DFT results

[r2SCAN+D3(BJ)] Hf6TeSe3 in Amm2: lattice constant a = 5.046 Å, lattice parameter b = 5.045 Å, c lattice constant = 17.36 Å, density ρ = 10.78 g cm⁻³, average nearest-neighbour interatomic distance = 2.759 Å, d_min(Te–first shell) = 2.879 Å
[r2SCAN meta-GGA] Ag2GaAlO4 in P-3m1: lattice constant a = 2.935 Å, c lattice constant = 12.35 Å, density ρ = 6.787 g cm⁻³, average nearest-neighbour interatomic distance = 1.995 Å
[r2SCAN meta-GGA] CaO in P63/mmc: lattice constant a = 3.318 Å, c lattice constant = 5.821 Å, density ρ = 3.356 g cm⁻³, average nearest-neighbour interatomic distance = 2.406 Å, mean separation ⟨d⟩ between calcium and its 6 closest neighbors = 2.406 Å; vs lab value: CaO (cubic, Fm-3m): density = 3.34 g/cm³ (298 K)
[r2SCAN+D3(BJ)] monoclinic InSe in C2/m: lattice constant a = 11.72 Å, lattice parameter b = 4.104 Å, density ρ = 5.990 g cm⁻³, average nearest-neighbour interatomic distance = 2.677 Å, conventional-cell β = 110.3 deg, d_min(Se–first shell) = 2.677 Å; vs lab value: InSe (phase not stated): density = 5560 kg/m³, or 5.56 g/cm³
[r2SCAN meta-GGA] wurtzite BeTe, ε_biax = +2.4% in the (0001) plane: lattice constant a = 4.085 Å, c lattice constant = 6.543 Å, density ρ = 4.798 g cm⁻³, average nearest-neighbour interatomic distance = 2.463 Å, d_min(Be–first shell) = 2.463 Å, maximum first-shell bond length around beryllium = 2.493 Å; vs lab value: unstrained BeTe (F-43m): density = 5.09 g/cm³
[r2SCAN meta-GGA] ordered AlP0.8Sb0.2 in I-4: lattice constant a = 8.858 Å, c lattice constant = 5.610 Å, density ρ = 2.871 g cm⁻³, average nearest-neighbour interatomic distance = 2.399 Å, d_min(Sb–first shell) = 2.619 Å, maximum first-shell bond length around antimony = 2.619 Å
[DFT (PBEsol)] Ti3Nb2Co intermetallic in P4/mmm: lattice constant a = 3.057 Å, c lattice constant = 9.895 Å, density ρ = 6.972 g cm⁻³, average nearest-neighbour interatomic distance = 2.685 Å, mean separation ⟨d⟩ between cobalt and its 8 closest neighbors = 2.590 Å
[r2SCAN meta-GGA] Cu2SnTe3 (copper tin telluride) in Imm2, pressurized to 6 GPa: lattice constant a = 4.230 Å, lattice parameter b = 12.60 Å, c lattice constant = 5.889 Å, density ρ = 6.652 g cm⁻³, average nearest-neighbour interatomic distance = 2.527 Å, d_min(Te–first shell) = 2.487 Å; vs lab value: Cu2SnTe3 (Imm2): a = 4.274, b = 12.833 Å (powder XRD, on the paper's own axes); Cu2SnTe3 (cubic, F-43m) at ambient pressure: density = 6.23 g/cm³
[r2SCAN+D3(BJ)] SnWMoS6 (tin tungsten molybdenum sulfide) in Cm, +1% [010] uniaxial strain: lattice constant a = 15.83 Å, lattice parameter b = 3.325 Å, c lattice constant = 7.164 Å, density ρ = 5.512 g cm⁻³, average nearest-neighbour interatomic distance = 2.434 Å, d_min(S–first shell) = 2.351 Å
[r2SCAN meta-GGA] Ga2AlN3 (gallium aluminum nitride) in P3m1, pressurized to 20 GPa: lattice constant a = 3.067 Å, c lattice constant = 7.516 Å, density ρ = 5.655 g cm⁻³, average nearest-neighbour interatomic distance = 1.865 Å, d_min(N–first shell) = 1.832 Å, maximum first-shell bond length around nitrogen = 1.908 Å
[r2SCAN meta-GGA] KRbTl2O2 (potassium rubidium thallium oxide) in Cm: lattice constant a = 13.36 Å, lattice parameter b = 3.657 Å, c lattice constant = 6.337 Å, density ρ = 6.330 g cm⁻³, average nearest-neighbour interatomic distance = 2.470 Å, conventional-cell β = 106.7 deg
[r2SCAN meta-GGA] ReRh2 intermetallic in Cmcm, pressurized to 5 GPa: lattice constant a = 2.690 Å, lattice parameter b = 14.12 Å, c lattice constant = 4.321 Å, density ρ = 15.86 g cm⁻³, average nearest-neighbour interatomic distance = 2.650 Å, d_min(Rh–first shell) = 2.634 Å